DFT results

At the AM05 level, LiMgPtPb [F-43m] shows a density of electronic states g(E) within roughly 0.2 eV on either side of the Fermi level of 0.264 states/eV per atom and an average vF of 9.666 10⁵ m/s.
According to PBEsol, La2YMn4Sn4 [Immm] (pressurized to 2 GPa) (remark: not the ground state) has a density of electronic states g(E) within roughly 0.4 eV on either side of the Fermi level of 1.012 states/eV per atom, a spin polarization P close to the Fermi level of -34.37 % and a largest local magnetic moment (spin contribution) of 3.133 μB.
According to PBEsol, CdHg3Mg4S2Se6 [Cm] (+2% uniaxial strain parallel to [010]) (remark: doubtful: the gap is so narrow that the bands may be inverted) has a harmonic average of the effective mass of holes over crystal directions of 0.136 m_e.
According to HSE06, LiZrPdTl [P-43m] has a density of electronic states g(E) within roughly 0.4 eV on either side of the Fermi level of 0.233 states/eV per atom.
According to LDA, BeCdHgTe3 [P3m1] has a calculated minimum direct energy gap of 0.535 eV.
According to MACE-MPA-0 (machine-learned potential), Pd5Pt [P-62m] has a bulk elastic modulus of 158 GPa.
According to PET-OMat-S (machine-learned potential), NpN2 [Fm-3m] has a formation enthalpy of -1.1 eV/atom.
According to rev-vdW-DF2, InAlS2 [I4/mcm] has a density of electronic states g(E) within roughly 0.2 eV on either side of the Fermi level of 0.078 states/eV per atom.
According to PBEsol, Y2ZrC3 [P-3m1] has a density of electronic states g(E) within roughly 0.2 eV on either side of the Fermi level of 0.601 states/eV per atom.
According to PET-OMat-S (machine-learned potential), Sc3CoRh2Pt6 [C2/m] (-2.4% biaxial strain in the (001) plane) has a volume per atom of 15 Å^3/atom.
According to HSE06+D3(BJ), C9H9ClO3 [P21] (pressurized to 0.5 GPa) (remark: doubtful) has an electron effective mass m* of 6.42 m_e.
At the r2SCAN level, Sc3UCo6Ge2 [P3m1] (+3% equibiaxial strain in (0001), other strain components zero) shows a mean nearest-neighbour (NN) spacing of 2.515 Å, a minimum first-shell distance around Co of 2.392 Å and a d_max from Co to its first coordination shell of 3.026 Å.
According to PET-OMAD-S+D3(BJ) (machine-learned potential), Sc3GaSb4Se4Te8 [Pm] (remark: without LO-TO splitting) has a maximum zone-center phonon frequency (no LO-TO splitting) of 255 cm^-1.
According to HSE06@PBE, Si5GeN8 [Cc] has a calculated band-gap energy of 5.8 eV.
As measured, Ni3P (I-4) has a volume of 10.98 Å³/atom (diffraction). According to LDA, trinickel phosphide [P6322] has a volume per atom of 12 Å^3/atom.
At the r2SCAN level, MgPbSnS3 [P3m1] shows a volume per atom of 23 Å^3/atom.
At the rev-vdW-DF2 level, ScAl3B2N6 [P3m1] (pressurized to 10 GPa) shows a calculated minimum direct energy gap of 2.111 eV.
At the PBEsol level, HfCo8 [I4/mmm] (magnetic moments reversed on every other (001) plane) shows a magnetic moment per atom of 0.0 Bohr magnetons per atom.
According to CHGNet 0.3.0 (machine-learned potential), Fe2InO [I41/amd] (remark: not the ground state) has a frequency of the lowest Γ-point optical mode (negative values denote imaginary frequencies) of -185.1 cm^-1.
According to SevenNet-l3i5+D3(BJ) (machine-learned potential), In2Ga4SeS5 [Cm] has a Voigt–Reuss–Hill shear modulus of 12.46 GPa, a polycrystalline Young's modulus (Hill) of 33.46 GPa and a νH of 0.343.
At the r2SCAN level, Sc2AsTe [R-3m] shows an a of 3.981 Å, a lattice parameter c of 20.05 Å, a density of 5.293 g/cm^3, a mean nearest-neighbour (NN) spacing of 2.777 Å, a minimum first-shell distance around Sc of 2.706 Å and a d_max from Sc to its first coordination shell of 2.991 Å.
At the r2SCAN level, TiCoGe [P-62m] (remark: doubtful: it relaxed to a cell whose proportions differ from the given one's by over 8%) shows a density of electronic states g(E) within roughly 0.2 eV on either side of the Fermi level of 0.513 states/eV per atom, a spin polarization P close to the Fermi level of 25.10 % and a largest local magnetic moment (spin contribution) of 1.363 μB.
According to PBEsol, Fe4CoNi15 [P4/mmm] has a magnetic moment per atom of 1.1 Bohr magnetons per atom.
At the HSE06 level, BaPbUCoO6 [P4/nmm] shows a largest local magnetic moment (spin contribution) of 2.611 μB.
At the LDA level, CaPb2Te3 [Immm] shows a volume per atom of 32 Å^3/atom.
According to PBEsol, Hf2V3Rh [R-3m] has a bulk elastic modulus of 187 GPa.
At the PBEsol level, CaMgNiGa2 [P4/mmm] (pressurized to 1.5 GPa) shows a density of electronic states g(E) within roughly 0.2 eV on either side of the Fermi level of 0.498 states/eV per atom.
According to HSE06, KRuO3 [P21/c] has a minimum first-shell distance around O of 1.713 Å and a d_max from O to its first coordination shell of 2.033 Å.
At the r2SCAN level, Ti2ZnGa3 [Cmmm] shows a formation enthalpy of -0.5 eV/atom.
At the PBEsol level, SnZnSe2 [I-42d] shows a formation enthalpy of -0.4 eV/atom.
According to HSE06+D3(BJ), C4H10S [P1] has a calculated minimum direct energy gap of 5.263 eV and a harmonic average of the effective mass of holes over crystal directions of 4.189 m_e.
At the PBEsol level, Cr3Zn3O8 [R-3m] shows a formation enthalpy of -1.8 eV/atom.